{"compound": "rhombohedral AlZn3", "space_group": "R-3m", "system": "ε_biax = -1.5% in the (0001) plane", "method": "r2SCAN", "average DOS within approximately ±0.2 eV of the Fermi level [states/eV per atom]": 0.283}
{"compound": "tetragonal HfTe", "space_group": "I41md", "method": "MS-B86bl", "computed E_gap [eV]": 0.00}
{"compound": "KNaLiSb", "space_group": "R3m", "method": "PBEsol", "Hill shear modulus [GPa]": 9.93, "E_VRH [GPa]": 24.11, "c11 [GPa]": 43.73, "c12 [GPa]": 8.69, "c13 [GPa]": 3.31}
{"compound": "Li2BiAsO6", "space_group": "C2", "method": "r2SCAN", "mean atomic volume [Å³ per atom]": 11.3}
{"compound": "Mo3WN2", "space_group": "Pmm2", "system": "+1% uniaxial strain along [001]", "method": "HSE06", "average DOS within approximately ±0.2 eV of the Fermi level [states/eV per atom]": 0.283, "strain energy [meV per atom]": 1.855, "σ (uniaxial, tension positive) [GPa]": 4.748}
{"compound": "tetragonal Ti5Rh4Al", "space_group": "P4/mmm", "method": "MACE-MPA-0 (machine-learned potential)", "lowest zone-center optical phonon frequency (negative if imaginary) [cm-1]": 57.53}
{"compound": "orthorhombic RbLiF2", "space_group": "Cmcm", "method": "HSE06", "remark": "without LO-TO splitting", "highest optical phonon frequency at Γ [cm-1]": 509}
{"compound": "cubic ReO3", "system": "at 12 gigapascals", "method": "HSEsol", "mean atomic volume [Å³ per atom]": 12.3, "experimental value": "ReO3 (Pm-3m) at ambient pressure: volume = 13.02 Å³/atom (diffraction)"}